{"formula": "YIn3N4", "sg": "Pm-3m, No. 221", "case": "Si atom occupying a N lattice site (Si_N) (next to 4 In and 2 Y), 1 out of 16", "xc": "PBEsol", "DOS near EF (about ±0.4 eV) [states/eV per atom]": 0.183}
{"formula": "Rh", "sg": "Fm-3m", "case": "(110) surface, 8.0 Å film", "xc": "PBEsol", "surface energy σ [J/m^2]": 2.84}
{"formula": "Zr3VO8", "sg": "Immm", "case": "(001) surface, 6.8 Å film", "xc": "PBE", "magnetization M [μB per atom]": 0.08}
{"formula": "CaMgH4", "sg": "P21/m, No. 11", "xc": "MACE-MPA-0 (machine-learned potential)", "lowest optical phonon frequency at Γ (imaginary shown as negative) [cm^-1]": 101.9}
{"formula": "Au2SnTe3", "sg": "Imm2", "case": "(100) surface, 9.1 Å film", "xc": "PBE", "DOS near EF (about ±0.2 eV) [states/eV per atom]": 0.574}
{"formula": "Zn3V2O8", "sg": "Cmce, No. 64", "case": "Li atom occupying a Zn lattice site (Li_Zn) (site 1 of 2), 1 out of 6", "xc": "PBE", "remark": "doubtful", "M_tot per cell [μ_B]": 0.443, "maximum spin magnetic moment on a single atom [μ_B]": 0.034}
{"formula": "beta-Sn3N4", "case": "neutral N vacancy (V_N) (site 1 of 2), 28-atom supercell", "xc": "PBE+D3", "remark": "doubtful", "M_tot per cell [μ_B]": 0.175, "maximum spin magnetic moment on a single atom [μ_B]": 0.020}
{"formula": "2H β-GaSe", "case": "freestanding sheet, 2-layer slab", "xc": "LDA", "ionization potential (IP) [eV]": 5.52, "experimental value": "GaSe (phase not stated): ionisation energy 5.4 eV"}
{"formula": "orthorhombic GeS", "case": "freestanding sheet, 3-layer slab", "xc": "LDA", "ionization potential (IP) [eV]": 5.12, "experimental value": "GeS (orthorhombic layered, Pnma): ionisation energy 5.74 eV (XPS)"}
{"formula": "wolframite InTaO4", "sg": "P2/c, No. 13", "xc": "HSE06", "calculated width of the largest electronic gap close to EF [eV]": 5.349, "calculated E_LUMO − E_HOMO [eV]": 5.349}
{"formula": "BaSr2Sn3O9", "sg": "P-3m1, No. 164", "xc": "PBE", "E_form [eV atom⁻¹]": -2.12}
{"formula": "(11-20)-oriented AgZn3 surface", "sg": "P-6m2, No. 187", "case": "t_film = 8.6 Å", "xc": "PBE", "surface energy σ [J/m^2]": 0.78}
{"formula": "Li4Ca4SbPAs2", "sg": "Fmm2, No. 42", "xc": "PBE", "average volume per atom [Å³/atom]": 22.5}
{"formula": "1T-NbSe2", "sg": "P-3m1, No. 164", "case": "freestanding sheet, 1 layer thick", "xc": "PBE+D3(BJ)", "DOS near EF (about ±0.2 eV) [states/eV per atom]": 0.700}
{"formula": "lautite (CuAsS)", "case": "(100) face, t_film = 5.6 Å", "xc": "PET-OMAD-S (machine-learned potential)", "surface energy σ [J/m^2]": 0.42}
{"formula": "In", "sg": "I4/mmm", "xc": "PBEsol", "DOS near EF (about ±0.2 eV) [states/eV per atom]": 0.458, "Fermi velocity averaged over the Fermi surface [10⁵ m/s]": 14.49}